Crystal	Symmetry	System	experiment	Theory	Remark	Result
cubic CdF2	-	-	highest zone-centre phonon = 315 cm⁻¹ (300 K, Raman scattering)	SevenNet-0 (machine-learned potential)	without LO-TO splitting	top optical phonon 274 cm-1
hexagonal BaCl2	-	-	BaCl2 (Fm-3m): volume = 32.95 Å³/atom (diffraction)	PET-OMAD-S+D3(BJ) (machine-learned potential)	-	volume 27.2 Å³/atom
TaSbS5	Pm, No. 6	-	-	PBE	doubtful	hole mass (harmonic mean over directions) 1.679 m_e
ScInGa2O6	R3, No. 146	+2.25% biaxial strain in the (0001) plane, other dimensions held	-	MACE-MPA-0 (machine-learned potential)	-	energy relative to the unstrained cell 14.44 meV/atom; mean in-plane stress, positive in tension 8.701 GPa
Ti3GeO8	Cm	-1.5% biaxial strain in the (100) plane	-	GFN1-xTB (tight binding)	doubtful: it relaxed to a cell whose proportions differ from the given one's by over 8%	hole mass (harmonic mean over directions) 1.302 m_e; energy relative to the unstrained cell 3.526 meV/atom; mean in-plane stress, positive in tension -3.661 GPa
SnGe2Si3N8	C2	-1% biaxial strain in the (001) plane	-	HSE06@PBE	-	theoretical smallest direct gap 3.934 eV
LaCeBr6	P-6, No. 174	+3% uniaxial strain along [0001], other dimensions held	-	MACE-MPA-0 (machine-learned potential)	-	energy relative to the unstrained cell 4.463 meV/atom; uniaxial stress, positive in tension 1.458 GPa
Cr2MoO9	P4/mmm, No. 123	-	-	PBEsol	-	volume 12.3 Å³/atom
ZrS	P4/nmm	-	-	rev-vdW-DF2	-	density of states within about 0.2 eV of the Fermi level 0.680 states/eV per atom
MgGa2P2	R-3m, No. 166	-	-	WC	-	density of states within about 0.2 eV of the Fermi level 0.077 states/eV per atom
ScAl3O6	R32, No. 155	R32 order with 50% unlike pairs	-	PBEsol	-	density 3.944 g/cm³; mean distance to the nearest neighbour 1.910 Å; lattice constant a 4.922 Å; lattice constant c 26.71 Å
Mg2CdHgTe4	Cm, No. 8	-	-	PBEsol	-	mean electron mass 0.10 m_e
Zn3S2Se	P3m1, No. 156	+4.5% biaxial strain in the (0001) plane, other dimensions held	-	r²SCAN	-	mean electron mass 0.16 m_e
Cu2CdSnO4	P-3m1, No. 164	-	-	PET-OMat-S (machine-learned potential)	-	volume 15.1 Å³/atom
RuPt	R-3m	+1% biaxial strain in the (0001) plane	-	r²SCAN	-	strain normal to the (0001) plane -0.620 %
GdGa2AlO6	Cm, No. 8	-	-	PBEsol	-	mean electron mass 0.31 m_e
W2Re2S3Te5	Pm, No. 6	-	-	r²SCAN+rVV10	doubtful: it includes the strain energy of another functional's geometry	energy of formation -0.20 eV/atom
Mg2Sc2AlGaO8	Pm, No. 6	+1.6% uniaxial strain along [100]	-	revPBE	doubtful	hole mass (harmonic mean over directions) 2.109 m_e
In3AlO6	R3, No. 146	+1.6% biaxial strain in the (0001) plane, other dimensions held	-	LDA	-	mean distance to the nearest neighbour 2.004 Å; shortest distance from In to its first shell of neighbours 2.115 Å; longest distance from In to its first shell of neighbours 2.280 Å
NdNiGa4	Cmcm	-	-	PBE	-	lattice constant a 4.171 Å; lattice constant b 15.70 Å; lattice constant c 6.614 Å
Pb2GeSi5	Cmm2, No. 35	-	-	PET-OMat-S (machine-learned potential)	-	shear modulus (Hill average) 30.22 GPa; Young's modulus (Hill average) 76.85 GPa; Poisson's ratio (Hill average) 0.271; longitudinal speed of sound in a polycrystal 4.339 km/s; transverse speed of sound in a polycrystal 2.431 km/s; elastic Debye temperature 273.8 K
BaSrTi2O6	Pm, No. 6	-	BaSrTi2O6 (alloy, Pm-3m): band gap = 3.46 eV (film, optical absorption edge)	GW (G0W0@PBE)	-	theoretical band gap 3.79 eV
NiAg	R-3m, No. 166	-	-	LDA	doubtful	net moment 0.07 μB/atom
cubic perovskite RbPbCl3	-	at 1 GPa	-	vdW-DF2	-	hole mass (harmonic mean over directions) 0.188 m_e
simple cubic Ge	Pm-3m, No. 221	-	Ge (Fd-3m): Poisson's ratio = 0.28, transverse speed of sound = 3.1 km/s (293 K); Ge (cubic, Fd-3m): longitudinal speed of sound = 5.295 km/s (0 K); Ge (phase not stated): Debye temperature = 373 K (from elastic constants, T to 0 K)	r²SCAN	-	elastic constant C44 17.25 GPa; Poisson's ratio (Hill average) 0.332; longitudinal speed of sound in a polycrystal 4.400 km/s; transverse speed of sound in a polycrystal 2.205 km/s; elastic Debye temperature 275.4 K
InGaNAs	R3m, No. 160	at 4 GPa	-	PBE	-	change in volume -4.392 %
trigonal Se	P3221	-	volume = 27.26 Å³/atom (diffraction)	LDA	-	volume 23.1 Å³/atom
Sn4GeS3Te2	Cm, No. 8	+4.5% uniaxial strain along [010]	-	HSE06	-	theoretical band gap 0.00 eV
gamma′-Fe3PdN	-	+1.2% biaxial strain in the (001) plane	-	MACE-MPA-0 (machine-learned potential)	-	energy relative to the unstrained cell 2.408 meV/atom; mean in-plane stress, positive in tension 2.791 GPa
RuCoNi	I4mm, No. 107	-	-	PBEsol	-	volume 11.3 Å³/atom
Cd5Hg3Te8	Cm, No. 8	-	-	PET-OMAD-S (machine-learned potential)	-	volume 34.4 Å³/atom
VCr2AlO6	R3, No. 146	+1% biaxial strain in the (0001) plane	-	PW91	not the ground state	largest spin moment on one atom 2.905 μB